First-principles data

| Formula | Space group | Case | Functional | Remark | Result | experiment |
|---|---|---|---|---|---|---|
| PtMn4Fe3 | I4/mmm | - | DFT (PBE) | doubtful: a missing or small moment may come from starting with too little spin, or none | N(E) within ~0.2 eV of EF 1.478 states/eV per atom | - |
| LiCd2Ge | F-43m | at 1.5 GPa | DFT (PBE) | - | average volume per atom 19.4 Å^3/atom | - |
| anatase titanium(IV) oxide | - | (001) biaxial strain, ε∥ = +2%, ε⊥ = 0 | PBE0 | - | computed smallest valence-to-conduction band gap at the same k-point 4.572 eV | unstrained TiO2 (anatase, I41/amd): smallest direct gap 3.5 eV |
| Zr3Si5C8 | P3m1 | +1% axial strain in the [0001] direction | DFT (LDA) | - | average electron effective mass 0.82 mₑ | - |
| InAu3Sb | P2/m | - | DFT (PBE) | - | N(E) within ~0.2 eV of EF 0.360 states/eV per atom | - |
| C3Si2 | R3m | +0.5% equibiaxial strain in (0001) | PET-OMAD-S (machine-learned potential) | - | average volume per atom 9.8 Å^3/atom | - |
| ordered CsCl0.5Br0.5 | P4/mmm | +3% equibiaxial strain in (001) | hybrid DFT (HSE06) | - | computed smallest valence-to-conduction band gap at the same k-point 5.756 eV | - |
| Ag5Ir5YNa | Cmm2 | at 9 GPa | DFT (PBEsol) | - | average volume per atom 17.2 Å^3/atom | - |
| K2CaC2O6 | R-3m | +3% biaxial strain in the (0001) plane | DFT (LDA) | - | computed smallest valence-to-conduction band gap at the same k-point 4.213 eV | - |
| chalcopyrite magnesium silicon arsenide | - | - | DFT (PBEsol) | - | calculated density 3.590 g/cm3; mean NN distance 2.425 angstrom; unit-cell parameter a 5.936 angstrom; c 10.62 angstrom; As-site bond length averaged over the 2 nearest neighbours 2.361 angstrom | a = 5.908, c = 10.6 Å |
| Ta3Te2Se | P-6m2 | - | DFT (PBEsol) | - | calculated density 12.70 g/cm3; mean NN distance 2.743 angstrom; unit-cell parameter a 3.292 angstrom; c 12.21 angstrom; mean first-shell distance ⟨R⟩ for the Ta site 2.743 angstrom | - |
| Y2PF3 | Cmmm | at 4 GPa | DFT (r2SCAN) | without LO-TO splitting | ω_max(Γ) 562 1/cm | - |
| ordered CdS0.875Se0.125 | P3m1 | - | DFT (PBE) | doubtful: it includes the strain energy of another functional's geometry | ΔEf -0.61 eV/atom | - |
| LuYO3 | P3m1 | - | DFT (r2SCAN) | - | computed energy band gap 4.74 eV | - |
| PtMn3 | P-4m2 | -2.25% equibiaxial strain in (001) | DFT (r2SCAN) | - | magnetic moment per atom 0.00 μ_B/atom | - |
| ZrSiC2 | P63mc | - | HSE06@PBE | - | computed smallest valence-to-conduction band gap at the same k-point 1.347 eV | - |